Computed values

With HSE06, we obtain for Cu2CoSnS4 (Fmm2) a largest single-site spin moment (m_max) of 2.406 μ_B. Calculations on Cs2CrV2O8 (Pba2) with PBE+U yield a largest single-site spin moment (m_max) of 2.060 μ_B. Calculations on MnCu2SiSSe3 (Cm) with PBEsol+SOC yield a largest single-site spin moment (m_max) of 4.187 μ_B and a maximum absolute site-resolved orbital moment m_orb of 0.008 μ_B. Calculations on cerium gallate (R-3c) with HSE06 yield a largest single-site spin moment (m_max) of 0.978 μ_B. With r²SCAN+D3(BJ), we obtain for C12H12Br2Cl2CuN2 (P-1) (-1.5% equibiaxial strain in (001)) a largest single-site spin moment (m_max) of 0.544 μ_B. Calculations on ScAgCu2F8 (scandium silver copper fluoride) (I-4) with r²SCAN yield a largest single-site spin moment (m_max) of 0.767 μ_B. With r²SCAN, we obtain for Ti3VO8 (titanium vanadium oxide) (Immm) a largest single-site spin moment (m_max) of 0.853 μ_B. With revTPSS, we obtain for MnGe3S2Te2 (R-3m) a largest single-site spin moment (m_max) of 4.310 μ_B. Calculations on CaMg2MnSe4 (calcium magnesium manganese selenide) (Fmmm) with SCAN+rVV10 yield a largest single-site spin moment (m_max) of 4.404 μ_B. Calculations on VSn2TaO8 (Immm) with r²SCAN yield a largest single-site spin moment (m_max) of 1.631 μ_B. Calculations on BaNiO2 (P3121) with PBEsol yield a largest single-site spin moment (m_max) of 1.411 μ_B. With rSCAN, we obtain for ScFeO3 (scandium iron oxide) (R-3c) a largest single-site spin moment (m_max) of 4.158 μ_B. When ScFeO3 (R3c) is measured, the ordered moment is 3.71 μB (for Fe, 5 K, neutron powder diffraction).